Task: estimate the HSE06@PBE result for arsenic trisulfide in P$\bar{1}$.
Answer: calculated band gap 2.40 eV
When As2S3 (amorphous) is measured, the optical gap is 2.32 eV (298 K, Tauc gap).

Q: What does GGA-PBE give for TaSe2 in P63/mmc (remark: doubtful)?
A: The density of states within about 0.4 eV of the Fermi level is 0.642 states/eV per atom.

Q: What does DFT-LDA give for Ge on the Al site in In$_2$AlP$_2$As in P3m1 (sublattice concentration 1/4) (remark: doubtful)?
A: The net spin moment of the cell is 0.001 μB and the largest spin moment on one atom is 0.000 μB.

Task: estimate the PET-OMat-S (machine-learned potential) result for a neutral Mg interstitial in MgCd$_2$S$_2$Se in Cm (-2.4% biaxial epitaxial strain on (11$\bar{2}$0) (ordered-phase indexing), 24-atom simulation cell, elemental phases as reference).
Answer: defect formation energy 1.47 eV

Q: What does SevenNet-0 (machine-learned potential) give for Na$_3$Ag$_2$F$_5$ in Immm (remark: without LO-TO splitting)?
A: The top optical phonon is 266 cm⁻¹.

Q: What does vdW-DF2 give for Sb on the Te site in Hf$_2$SSe$_2$Te in P3m1 (sublattice concentration 1/4)?
A: The density of states within about 0.4 eV of the Fermi level is 0.214 states/eV per atom.

Task: estimate the PET-MAD-S 1.6 (machine-learned potential) result for the alpha-tantalum hemicarbide (10$\bar{1}$0) surface in P$\bar{3}$m1 (slab thickness = 10.8 Å).
Answer: surface energy 3.81 J/m²

Q: What does GGA-PBEsol give for the zirconium titanate (100) surface in I$\bar{4}$m2 (slab thickness = 5.8 Å)?
A: The ionization potential is 6.66 eV.

Task: estimate the PET-OMAD-S (machine-learned potential) result for Ta$_2$NbCN$_2$ in Amm2.
Answer: volume 11.5 Å³ per atom

Q: What does revTPSS give for the α-quartz beryllium fluoride (0001) surface in P3$_1$21 (slab thickness = 10.6 Å)?
A: The electron affinity is 2.22 eV.

Q: What does PBE+D3 give for the (11-20) surface of In4AlPAs4 in R3m (8.6 Å film)?
A: The calculated band gap is 1.15 eV.

Task: estimate the GGA-PBE result for a neutral Ga vacancy in In2GaAlN4 in Pm (32-atom cell).
Answer: net spin moment of the cell 3.001 μB and largest spin moment on one atom 0.428 μB

Task: estimate the r²SCAN result for the aluminum sulfide (0001) surface in R$\bar{3}$c (slab thickness = 5.4 Å).
Answer: ionization potential 6.19 eV

Task: estimate the GGA-PBEsol result for a neutral Al vacancy (site 1 of 4) in Nb3Al5 in Pmmm (32-atom cell, Nb-rich).
Answer: defect formation energy 2.02 eV

Q: What does PET-OMAD-S+D3(BJ) (machine-learned potential) give for a free-standing 2D crystal of Sn$_5$S$_7$Se$_3$ in Cm (1 layer thick)?
A: The energy of formation is -0.40 eV per atom.

Q: What does r²SCAN+D3(BJ)-ATM give for SbI$_3$F$_8$ in P$\bar{1}$?
A: The hole mass (harmonic mean over directions) is 3.341 m_e.

Task: estimate the GGA-PBEsol result for the lithium thiogallate (010) surface in Pna2$_1$ (slab thickness = 15.8 Å).
Answer: surface energy 0.53 J/m²

Q: What does PBE+D3(BJ) give for Hf$_2$ZrTiN$_4$Br$_4$ in Fmm2 (remark: doubtful)?
A: The mean electron mass is 0.50 electron masses.

Q: What does PW91 give for the CdZnS$_2$ (10$\bar{1}$0) surface in P6$_3$mc (slab thickness = 10.4 Å)?
A: The electron affinity is 4.57 eV.

Q: What does GGA-PBE give for the (110) surface of zinc-blende GaP in F-43m (3.8 Å film)?
A: The calculated band gap is 1.94 eV.
Experimentally, bulk GaP (cubic, F-43m) has a band gap of 2.26 eV (300 K).

Task: estimate the PBE+D3(BJ) result for a free-standing 2D crystal of ZrSeTe in P3m1 (1 layer thick).
Answer: mean distance to the nearest neighbour 2.754 Å, height between the outermost atoms 3.407 Å and lattice constant a 3.827 Å

Q: What does GGA-PBEsol give for a neutral Te vacancy (site 2 of 3) in Sn$_4$S$_4$SeTe$_3$ in Cm (24 atoms per supercell)?
A: The density of states within about 0.4 eV of the Fermi level is 0.230 states/eV per atom.

Task: estimate the r²SCAN result for SRO in I4/mcm.
Answer: density of states within about 0.4 eV of the Fermi level 0.298 states/eV per atom, spin polarisation near the Fermi level -76.09 % and largest spin moment on one atom 1.428 μB
Experimentally, SrRuO3 (Pnma) has an ordered moment of 1.4 μB (for Ru, neutron powder diffraction).

Task: estimate the GGA-PBEsol result for the (110) surface of NiIn4 in Ccce (10.9 Å film).
Answer: work function 4.01 eV